Within r2SCAN, ordered SrAu2Sn0.5Ge1.5 in P-4m2 is found to have an E_form of -0.53 eV/atom. CsNO2 in P3121 was studied in r2SCAN, where its E_form equals -0.99 eV/atom. Measurements on CsNO2 (Pm-3m) find a formation enthalpy of -85 kcal/mol (298 K). Within r2SCAN, the Sr-Ga-Al compound SrGa4Al2 in Immm is found to have a free-carrier plasma energy without interband screening of 4.94 eV, a minimum principal-axis bare plasma energy ħω_p,min of 2.61 eV, a lowest-energy plasmon of 13.38 eV, a solar absorptance of an opaque sample of 39 %, a luminous transmittance T_lum for a 10 nm thin film of 12 % and a width of the energy range where the principal components of Re ε differ in sign of 0.15 eV. Within r2SCAN+U, SrCrO(AsO4) in C2/c is found to have a Néel temperature TN of 36 K, a mean-field ordering temperature of 182 K, a Curie–Weiss θ of -168 K, an energy width of the spin-wave spectrum of 33 meV, a maximum magnon velocity of 17 km s⁻¹ and a lowest magnon propagation speed of 1.0 km s⁻¹. C10H12CdN4O4 in P-1 was studied in r2SCAN+rVV10, where its V/N equals 10.1 Å^3/atom. Measurements on C10H12CdN4O4 (P-1) find a volume of 10.88 Å³/atom (298 K, diffraction). the Ta-Ru-Ga compound TaRu3Ga2 in P4/mmm was studied in r2SCAN, where its CIE L* equals 76, its a* coordinate in CIELAB color space equals 0.00, its b* value equals -2 and its C*ab equals 2. Within r2SCAN, the Y-Ni compound Y3Ni in Pnma is found to have a maximum ρλ over the transport axes of 41.0 ×10⁻¹⁶ Ω m² and a transport spin polarization of -12 %. the lanthanum palladium platinum arsenide La2PdPt3As4 in P-4m2 was studied in r2SCAN, where its absorption cross section per unit volume of a small sphere in water from 400 to 700 nm equals 16 μm²/μm³ and its absorption cross section per unit volume of a small sphere in water from 700 to 1350 nm equals 7.6 μm²/μm³. Zr3Ir4 in R-3 was studied in r2SCAN, where its real relative permittivity (n² − k²) at 633 nm equals 1.2 and its imaginary dielectric function ε2(633 nm) equals 23. Within r2SCAN+rVV10 shifted to the HSE06 gap, the cesium niobium bromide Cs3NbBr7 in Cm is found to have a refractive index n at 30° from [100] (λ = 589 nm) of 1.85, a refractive index along the b axis at 589 nm of 1.86 and an index of refraction at 589 nm for light polarized 50° from the c-axis of 1.92. Within r2SCAN+rVV10, the rubidium potassium tin chloride RbKSnCl4 in I4mm is found to have a valence-band hole effective mass within the ab plane of 0.15 m_e. the Ca-Zn-Sn compound Ca2ZnSn2 in C2/m was studied in r2SCAN, where its bulk modulus B equals 46 GPa. Within r2SCAN, the Pu-Rh-Ga compound Pu2Rh3Ga in R-3m is found to have an electric field gradient Vzz at Rh of -10.3 ×10²¹ V/m², an EFG asymmetry (Rh) of 0.98, an electric field gradient Vzz at Ga of -7.63 ×10²¹ V/m², an EFG asymmetry (Ga) of 0.06, a size of the Ga NMR quadrupolar coupling CQ of 31.6 MHz and a highest-frequency Ga NQR line of 15.8 MHz. the La-Ru-In compound La4Ru2In5 in P2/m was studied in r2SCAN, where its E_form equals -0.47 eV/atom. the Y-Mg-Cu compound YMg3Cu2 in P63/mmc was studied in r2SCAN, where its bulk modulus B equals 60 GPa. Within r2SCAN+U+rVV10, the rubidium potassium vanadium iodide Rb2KVI6 in R-3 is found to have a magnitude of the V spin magnetic moment with spin-orbit coupling of 2.01 Bohr magnetons and a net spin magnetic moment including spin–orbit interaction of 2.01 μB per formula unit.